First-principles data

Q: What does DFT-r2SCAN give for a (10-11) film of CaZn2Sb2 (thickness ≈ 14 Å, Sn substituted for the outermost Zn)?
A: The electron affinity (EA) is 3.2 eV.

Task: estimate the DFT (LDA) result for a (11-20)-oriented InGa2SbAs2 surface (space group No. 156) (6.3 Å slab).
Answer: electron affinity (EA) 4.9 eV

Task: estimate the DFT-PBE result for a (11-20)-oriented Ga4AlSb5 surface (space group No. 160) (6.6 Å slab).
Answer: electron affinity (EA) 4.5 eV

Task: estimate the DFT-r2SCAN result for a (0001)-oriented A-type Y2O3 surface (17.4 Å slab).
Answer: electron affinity (EA) 1.7 eV
When Y2O3 (Ia-3) is measured, the electron affinity is 1.84 eV.

Q: What does DFT-PBE give for the (110) surface of ScAlN2 (space group P4/mmm) (8.7 Å film)?
A: The electron affinity (EA) is 2.2 eV.

Task: estimate the DFT (LDA) result for a (110)-oriented zinc blende ZnSe surface (9.8 Å slab).
Answer: electron affinity (EA) 4.0 eV
Experiment gives it an electron affinity of 4.12 eV ((110) face, photoemission ionisation energy minus band gap).

Task: estimate the DFT (LDA) result for a sheet of 1T-PtSe2 (space group No. 164) (2-layer).
Answer: electron affinity (EA) 4.9 eV

Task: estimate the PBE0@PBE result for a sheet of skippenite (Bi2Se2Te) (space group R-3m) (2 layers).
Answer: electron affinity (EA) 4.4 eV